compound & symmetry & case & functional & remark & result & lab value \\
\hline
CdO & Pm-3n & - & r2SCAN meta-GGA & - & volume 20.3 Å³ per atom & CdO (Fm-3m): volume = 12.94 Å³/atom (diffraction) \\
FeZn2Cu & P4/mmm & - & DFT-LDA & - & density of states within about 0.2 eV of the Fermi level 0.496 states/eV per atom; mean Fermi velocity 4.723 10⁵ m/s; spin polarisation near the Fermi level -31.02 %; largest spin moment on one atom 2.154 μB & - \\
BeCdO2 & I-42d & external pressure of 3 GPa & PBEsol+D3(BJ)-ATM & - & static dielectric constant 11.5 & - \\
Mg3ZnO4 & R-3m & - & M06-SX & - & computed band gap 5.73 eV & - \\
FeIrCu2 & P4mm & - & DFT (PBEsol) & not the ground state & density of states within about 0.2 eV of the Fermi level 0.835 states/eV per atom; mean Fermi velocity 2.987 10⁵ m/s; spin polarisation near the Fermi level -15.05 %; shear modulus (Hill average) 110.7 GPa; Young's modulus (Hill average) 274.0 GPa; elastic constant C11 353.3 GPa & - \\
Hg3ZnSe4 & I-42m & - & revM06 & - & computed smallest direct gap 1.768 eV & - \\
TaW2Ga & P4/mmm & on the lattice of TaV2Ga & HSE06 hybrid DFT & - & computed band gap 0.00 eV & - \\
LaYO2H2 & P-4m2 & - & DFT (PBEsol) & - & static dielectric constant 16.9 & - \\
CuF3 & P6322 & - & GAM & - & volume 11.5 Å³ per atom & - \\
CsSnFBr2 & P2_1/m & - & vdW-DF2 & doubtful & hole mass (harmonic mean over directions) 1.196 m_e & - \\
TaPt2Se5Te & Cm & - & HISS & - & density of states within about 0.4 eV of the Fermi level 0.154 states/eV per atom & - \\
La4P3Sb & Cmmm & - & PET-OMat-S (machine-learned potential) & - & lowest optical phonon at the zone centre (negative if imaginary) 70.78 cm⁻¹ & - \\